First-principles data

Crystal & Space group & Case & Theory & Result & observed \\
\hline
Co8FeAg & P2/c, #13 & 2:2 superlattice & MACE-MPA-0 (machine-learned potential) & isotropic shear modulus μ (Hill approximation) 74.86 GPa; E_Hill 195.8 GPa; Poisson's ratio ν_H in the Hill approximation 0.308; isotropic aggregate V_P 5.487 km s⁻¹; speed of sound (shear waves, polycrystal) 2.891 km s⁻¹; θ_D^el 423.0 K & - \\
BaSrCa2Ag2 & C2/m, #12 & 2:2 superlattice & MACE-MPA-0 (machine-learned potential) & isotropic shear modulus μ (Hill approximation) 10.60 GPa; E_Hill 27.01 GPa; Poisson's ratio ν_H in the Hill approximation 0.274; isotropic aggregate V_P 2.932 km s⁻¹; speed of sound (shear waves, polycrystal) 1.636 km s⁻¹; θ_D^el 163.6 K & - \\
Co3Ru3Al5Ge & Cmmm, #65 & 2:2 superlattice & MACE-MPA-0 (machine-learned potential) & isotropic shear modulus μ (Hill approximation) 112.0 GPa; E_Hill 282.6 GPa; Poisson's ratio ν_H in the Hill approximation 0.262; isotropic aggregate V_P 6.801 km s⁻¹; speed of sound (shear waves, polycrystal) 3.864 km s⁻¹; θ_D^el 548.4 K & - \\
AgGaSe2 & P-4m2 & - & DFT (PBEsol) & isotropic shear modulus μ (Hill approximation) 18.28 GPa; E_Hill 49.79 GPa; single-crystal elastic constant C11 88.42 GPa; single-crystal elastic constant C12 34.01 GPa; single-crystal elastic constant C13 53.52 GPa; single-crystal elastic constant C33 86.03 GPa & - \\
Ti2Zn3Rh3 & R-3m & 1 + 1 superlattice & PET-OMat-S (machine-learned potential) & isotropic shear modulus μ (Hill approximation) 63.95 GPa; E_Hill 170.0 GPa; Poisson's ratio ν_H in the Hill approximation 0.329; isotropic aggregate V_P 5.398 km s⁻¹; speed of sound (shear waves, polycrystal) 2.724 km s⁻¹; θ_D^el 373.2 K & - \\
HfNiAuAl & P-3m1 & - & PET-OMat-S (machine-learned potential) & isotropic shear modulus μ (Hill approximation) 58.47 GPa; E_Hill 154.4 GPa; single-crystal elastic constant C11 229.9 GPa; single-crystal elastic constant C12 112.5 GPa; single-crystal elastic constant C13 95.49 GPa; single-crystal elastic constant C33 221.5 GPa & - \\
VGeO2 & R-3m, #166 & - & PET-OMat-S (machine-learned potential) & isotropic shear modulus μ (Hill approximation) 40.02 GPa; E_Hill 108.4 GPa; single-crystal elastic constant C11 170.0 GPa; single-crystal elastic constant C12 111.7 GPa; single-crystal elastic constant C13 66.47 GPa; single-crystal elastic constant C33 301.5 GPa & - \\
CoPtCu & C2/m, #12 & - & MACE-MPA-0 (machine-learned potential) & isotropic shear modulus μ (Hill approximation) 75.05 GPa; E_Hill 198.3 GPa; Poisson's ratio ν_H in the Hill approximation 0.321; isotropic aggregate V_P 4.618 km s⁻¹; speed of sound (shear waves, polycrystal) 2.369 km s⁻¹; θ_D^el 334.8 K & - \\
Ni4Au & Immm & - & EAM (force field) & isotropic shear modulus μ (Hill approximation) 49.03 GPa; E_Hill 132.2 GPa; Poisson's ratio ν_H in the Hill approximation 0.348; isotropic aggregate V_P 4.220 km s⁻¹; speed of sound (shear waves, polycrystal) 2.039 km s⁻¹; θ_D^el 296.7 K & - \\
InGaP2 & P3m1, #156 & 1:1 superlattice & MACE-MPA-0+D3(BJ) (machine-learned potential) & isotropic shear modulus μ (Hill approximation) 32.73 GPa; E_Hill 85.65 GPa; Poisson's ratio ν_H in the Hill approximation 0.308; Vickers hardness H_V from an empirical formula 4.943 GPa; isotropic aggregate V_P 5.163 km s⁻¹; speed of sound (shear waves, polycrystal) 2.718 km s⁻¹ & - \\
Pb2Si5Ge5 & Pm, #6 & 1:1 superlattice & PET-OMat-S (machine-learned potential) & isotropic shear modulus μ (Hill approximation) 35.21 GPa; E_Hill 87.20 GPa; highest zone-center phonon frequency of the computed cell 455.7 cm^-1; Poisson's ratio ν_H in the Hill approximation 0.238; isotropic aggregate V_P 4.484 km s⁻¹; speed of sound (shear waves, polycrystal) 2.629 km s⁻¹ & - \\
TaNbMo2C2 & P3m1, #156 & - & PET-OMat-S (machine-learned potential) & isotropic shear modulus μ (Hill approximation) 109.4 GPa; E_Hill 285.1 GPa; single-crystal elastic constant C11 423.4 GPa; single-crystal elastic constant C12 126.7 GPa; single-crystal elastic constant C13 165.2 GPa; single-crystal elastic constant C33 407.0 GPa & - \\
AlB2-type TaB2 & P6/mmm & - & PET-OMAD-S (machine-learned potential) & isotropic shear modulus μ (Hill approximation) 181.9 GPa; E_Hill 445.1 GPa; single-crystal elastic constant C11 521.5 GPa; single-crystal elastic constant C12 123.1 GPa; single-crystal elastic constant C13 190.3 GPa; single-crystal elastic constant C33 372.6 GPa & shear modulus = 228 GPa (powder), Young's modulus = 550 GPa \\
NbPd & P4/nmm & - & PET-MAD-S 1.6 (machine-learned potential) & isotropic shear modulus μ (Hill approximation) 32.89 GPa; E_Hill 92.94 GPa; single-crystal elastic constant C11 207.2 GPa; single-crystal elastic constant C12 204.1 GPa; single-crystal elastic constant C13 135.4 GPa; single-crystal elastic constant C33 242.6 GPa & - \\
Ti2Ni3CuGa2 & P3m1, #156 & - & PET-OMat-S (machine-learned potential) & isotropic shear modulus μ (Hill approximation) 56.33 GPa; E_Hill 149.7 GPa; single-crystal elastic constant C11 240.5 GPa; single-crystal elastic constant C12 116.7 GPa; single-crystal elastic constant C13 89.56 GPa; single-crystal elastic constant C33 240.4 GPa & - \\
LuIrAl2 & Cmcm & - & MACE-MPA-0 (machine-learned potential) & isotropic shear modulus μ (Hill approximation) 43.62 GPa; E_Hill 115.6 GPa; highest zone-center phonon frequency of the computed cell 328.1 cm^-1; Poisson's ratio ν_H in the Hill approximation 0.326; isotropic aggregate V_P 4.195 km s⁻¹; speed of sound (shear waves, polycrystal) 2.133 km s⁻¹ & - \\